Calculated properties

r2SCAN+rVV10 predicts that the (100) surface of Fe3Ni2 in Pmna (8.0 Å film) has a work function φ of 4.91 eV.

DFT-PBEsol gives the (001) surface of BaPt4In6 in I-42m (10.0 Å film) a work function φ of 4.16 eV.

HLE16 predicts that substitutional Se on the S site (SeS) (next to 3 Ba, 2 Ca and 1 Sr) in ordered Ba0.5Sr0.25Ca0.25S in P2/m (6.25% Se substitution) has a theoretical maximum bandgap in the neighbourhood of the Fermi energy of 3.462 eV and a theoretical E_gap (HOMO-LUMO) of 3.462 eV.

DFT-PBEsol predicts that Rb4TeSSe4 in Cm has a volume per atom of 32.8 Å3/atom.

DFT-PBEsol predicts that a neutral Ga vacancy (VGa) (site 1 of 4) in Ga3As2Sb in R3 (24-atom supercell, elemental reference states) has a formation energy of 2.11 eV.

DFT-PBEsol predicts that Ba2UMnS4O2 in I4/mmm has a volumetric mass density of 5.687 g/cm^3, an avg. NN distance r_NN of 2.419 angstrom, a unit-cell parameter a of 7.172 angstrom, a lattice parameter c of 8.264 angstrom, an average distance from O to its 2 nearest neighbors of 2.066 angstrom and an average distance from S to its 2 nearest neighbors of 2.536 angstrom.

v2-sregTM gives Ir7Co3Fe2 in Cmmm a N(E) within ~0.4 eV of E_F of 1.128 states/eV per atom, a spin polarisation near the Fermi level of -4.34 % and a maximum local spin moment of 2.813 Bohr magnetons.

MACE-MPA-0 (machine-learned potential) predicts that Cu3Ni2Pt in R-3m has an elastic stiffness constant C44 of 46.87 GPa, a ν (Hill average) of 0.335, a polycrystalline longitudinal elastic wave velocity v_l of 4.621 km/s, a polycrystalline transverse sound velocity of 2.303 km/s and a Θ_D (elastic) of 333.9 K.

LAK predicts that a neutral Mg vacancy in BaSrMg4 in F-43m (24-atom cell, from the pure elements) (remark: doubtful: it includes the strain energy of another functional's geometry) has a formation energy of 0.97 eV.

DFT-PBEsol gives the (110) surface of GaAlBi2 in I-42d (9.0 Å film) an ionization energy of 4.20 eV.

HSE06+D3 gives an atomically thin sheet of SrO4Cl2 in Ccce (1 layer thick) a theoretical bandgap energy of 4.85 eV.

hybrid DFT (HSE06) predicts that a neutral Au vacancy (VAu) in Zn4AuPtLa2 in Amm2 (32-atom supercell) has a N(E) within ~0.4 eV of E_F of 0.468 states/eV per atom.

r2SCAN+rVV10 predicts that SnTa2Te6 in C2/m has an incompressibility of 31 GPa.

EAM (force field) predicts that Pt6Pd2W in Immm has a Hill-averaged shear modulus G_H of 50.61 GPa, an isotropic Young's modulus in the Voigt–Reuss–Hill (VRH) scheme of 142.3 GPa, a largest normal-mode wavenumber at the simulation cell's Brillouin-zone center of 182.6 cm⁻¹, an energy relative to the composition-weighted average of WPt8 and WPd8 in their I4/mmm forms of -10.55 meV atom⁻¹, a ν (Hill average) of 0.406 and a polycrystalline longitudinal elastic wave velocity v_l of 4.102 km/s.

hybrid DFT (HSE06) gives AlCuSeTe in I212121 a Hill-averaged shear modulus G_H of 27.46 GPa, an isotropic Young's modulus in the Voigt–Reuss–Hill (VRH) scheme of 71.08 GPa, a ν (Hill average) of 0.294, a polycrystalline longitudinal elastic wave velocity v_l of 4.342 km/s, a polycrystalline transverse sound velocity of 2.344 km/s and a Θ_D (elastic) of 267.5 K.

DFT-PBEsol gives MnP-type tungsten phosphide a theoretical bandgap energy of 0.00 eV. Experimentally, it has a band gap of 0 eV (a metal, no gap).

hybrid DFT (HSE06) predicts that PbSr4S5(100) in I4/mmm (film 6.3 angstroms in thickness) has a theoretical smallest direct gap of 1.137 eV.

rVV10 predicts that an atomically thin sheet of MoNbSe4 in C2/m (2-layer-thick film) has a cleaving energy of 0.51 J/m².

DFT (r2SCAN) gives P substituting for S in YTlSSe in P63mc (1 in 8) a unit-cell parameter a of 4.093 angstrom, a lattice parameter c of 15.19 angstrom, a ⟨d⟩ from the doped site to its 3 NNs of 2.806 angstrom and a lattice volume change on a per-atom basis of -0.411 %.

DFT-PBEsol gives CuCo4Ru2 in P3m1 a N(E) within ~0.4 eV of E_F of 1.038 states/eV per atom, a spin polarisation near the Fermi level of -29.20 % and a maximum local spin moment of 1.681 Bohr magnetons.

DFT (r2SCAN) predicts that TlSmS2 in R-3m has a total magnetic moment per atom of 1.26 Bohr magnetons per atom.

DFT (r2SCAN) predicts that Fe3Mn(110) in P4/mmm (film 5.9 angstroms in thickness) has a total magnetic moment per atom of 2.88 Bohr magnetons per atom.

hybrid DFT (HSE06) predicts that the (11-20) surface of CuGeAsSe in R3m (5.9 Å film) (remark: doubtful: it includes the strain energy of another functional's geometry) has an E_surf of 0.56 J/m².

PET-OMat-S (machine-learned potential) predicts that ordered Mg0.2Cd0.8Se in I-4 has a ΔH_f of -0.75 eV/atom.

r2SCAN+D3(BJ) gives substitutional Sb on the Ga site (SbGa) in WZ gallium arsenide (1 out of 18) (remark: doubtful) a theoretical maximum bandgap in the neighbourhood of the Fermi energy of 0.286 eV. Measurements on GaAs (phase not stated) find a band gap of 1.42 eV (approximate, undoped).

DFT-PBEsol predicts that Y3CuGa2Al3 in P-62m has a lowest zone-center optical phonon frequency (negative if imaginary) of 116.0 cm⁻¹.

hybrid DFT (HSE06) predicts that BaKSb(11-20) in P63/mmc (film 6.0 angstroms in thickness) has a theoretical smallest direct gap of 0.520 eV.

hybrid DFT (HSE06) gives Pt6Y2P(0001) in R-3m (film 11.3 angstroms in thickness) (remark: doubtful: it includes the strain energy of another functional's geometry) an E_surf of 0.97 J/m².

DFT (r2SCAN) gives the (11-20) surface of B2NP in R3m (4.4 Å film) an avg. NN distance r_NN of 1.651 angstrom, a slab thickness d between the centres of the outermost atoms of 3.717 angstrom and a shortest nearest-neighbor distance of 1.450 angstrom.

SevenNet-0 (machine-learned potential) predicts that NiSrSi in P213 has a polycrystalline longitudinal elastic wave velocity v_l of 4.601 km/s, a polycrystalline transverse sound velocity of 2.099 km/s and a Θ_D (elastic) of 254.6 K.

TASK gives substitutional Nb on the Ca site (NbCa) in CaGe2O5 in P-1 (25% Nb substitution) (remark: doubtful: the moment doesn't fit the electron count, so bands are partly filled on this k-mesh) a total spin moment per cell of 2.333 Bohr magnetons and a maximum local spin moment of 1.850 Bohr magnetons.

DFT-PBEsol predicts that a neutral Au vacancy (VAu) in AuPd5Fe2 in Pbam (32-atom supercell, elemental reference states) has a formation energy of 1.65 eV.